Cd$_3$Y$_2$In$_3$ in P$\bar{6}$m2, No. 187 by PET-OMat-S (machine-learned potential) → V/N 27.9 Å^3/atom
Zr4Fe6AlSb in P-3m1, spins alternating (0001) planes by DFT (LDA) → V/N 14.4 Å^3/atom
Si$_7$C$_6$Ge in Cm, No. 8, under 2 GPa by DFT (PBEsol) → V/N 11.7 Å^3/atom
Mg$_2$Pb (magnesium plumbide) in Fm$\bar{3}$m, No. 225, under 4 GPa by DFT (r2SCAN) → V/N 24.4 Å^3/atom; vs expt.: Mg2Pb (Fm-3m) at ambient pressure: volume = 26.62 Å³/atom (diffraction)
MnFeNi$_2$ in Pmmm, No. 47 by DFT (PBEsol) → V/N 10.8 Å^3/atom
NaSn$_2$ in I4/mmm, No. 139 by SevenNet-0 (machine-learned potential) → V/N 27.9 Å^3/atom; vs expt.: NaSn2 (C2/m): volume = 28.91 Å³/atom (150 K, diffraction)
β-tin nitride by DFT (PBE) → V/N 17.1 Å^3/atom
Ge$_2$S$_3$Se in P3m1, No. 156 by r2SCAN+D3(BJ) → V/N 20.4 Å^3/atom
InGa$_2$Al$_3$N$_6$ in Cm, No. 8, ε$_{biax}$ = +1.2% in the (010) plane by DFT (PBE) → V/N 12.0 Å^3/atom
cubic germanium telluride by DFT (PBEsol) → V/N 25.6 Å^3/atom; vs expt.: volume = 27.27 Å³/atom (diffraction)
ZrHfSe$_4$ in Cmmm, No. 65 by PET-OMAD-S (machine-learned potential) → V/N 25.5 Å^3/atom
Sr$_2$NbSnO$_6$ in P4/mmm, No. 123 by SevenNet-l3i5 (machine-learned potential) → V/N 13.9 Å^3/atom
SnGe2Si3N8 in Pm by PET-MAD-S 1.6 (machine-learned potential) → V/N 11.9 Å^3/atom
KNaH$_2$O$_2$ in Pm, No. 6 by PBE+D3 → V/N 13.0 Å^3/atom
AuBiZr$_2$O$_6$ in P4/mmm, No. 123, under 3 GPa by DFT (LDA) → V/N 13.1 Å^3/atom
NaLiNb$_2$O$_6$ in R3, No. 146, under 6 GPa by DFT (PBEsol) → V/N 10.8 Å^3/atom
Mo$_4$SSe$_7$ in Cm, No. 8, under 2 GPa by PBE+D3(BJ) → V/N 18.8 Å^3/atom
TaMo in Cmmm, No. 65 by DFT (PBE) → V/N 17.0 Å^3/atom
InAlPSb in P3m1, No. 156 by PET-MAD-S 1.6 (machine-learned potential) → V/N 27.5 Å^3/atom
HgPbSTe in R3m, No. 160 by DFT (PBEsol) → V/N 26.4 Å^3/atom
BaSc$_2$SnO$_6$ in R32, No. 155, under 12 GPa by PET-OMat-S (machine-learned potential) → V/N 12.7 Å^3/atom
vacancy-ordered double perovskite cesium platinum iodide by DFT (r2SCAN) → V/N 43.0 Å^3/atom; vs expt.: volume = 40.73 Å³/atom (diffraction)
W$_2$MoO$_9$ in P4/mmm, No. 123, under 2 GPa by PET-OMat-S (machine-learned potential) → V/N 14.1 Å^3/atom
Ge$_2$SiN$_4$ in I$\bar{4}$2d, No. 122 by DFT (r2SCAN) → V/N 10.7 Å^3/atom